Simulation summary

| compound | space group | system | measured | theory | result |
|---|---|---|---|---|---|
| ordered Sn0.5Si0.5S2 | No. 156 | - | - | PBE | calculated smallest direct gap 1.385 eV |
| InGaAlSb3 | No. 44 | - | - | PBEsol | density 5.188 g/cm³; mean distance to the nearest neighbour 2.692 Å; lattice constant a 4.430 Å; lattice constant b 4.437 Å; lattice constant c 18.78 Å; mean distance from the Sb site to its 4 nearest neighbours 2.715 Å |
| Ta2GeTe | No. 44 | (010) biaxial strain, ε = +1.5% | - | PBEsol | longest distance from Ge to its first shell of neighbours 2.653 Å; strain normal to the (010) plane -1.481 % |
| BaCoSO | No. 63 | - | a = 3.988, b = 12.755, c = 6.107 Å (X-ray powder diffraction, on the paper's own axes) | PBE | lattice constant a 3.985 Å; lattice constant b 12.72 Å; lattice constant c 6.151 Å; density 5.203 g/cm³; mean distance to the nearest neighbour 2.273 Å |
| GeBiSbTe4 | R-3m | - | - | LDA | volume 30.4 Å³ per atom |
| B1 indium mononitride | - | under 6 GPa pressure | InN (P63mc) at ambient pressure: volume = 15.39 Å³/atom (diffraction) | PBEsol | volume 12.1 Å³ per atom |
| MgZn3O4 | P3m1 | -1.5% biaxial strain in the (10-10) plane | - | PBE | volume 12.2 Å³ per atom |
| PbCdSSe | No. 160 | +1% strain applied along the [0001] axis | - | MACE-MPA-0 (machine-learned potential) | volume 25.3 Å³ per atom |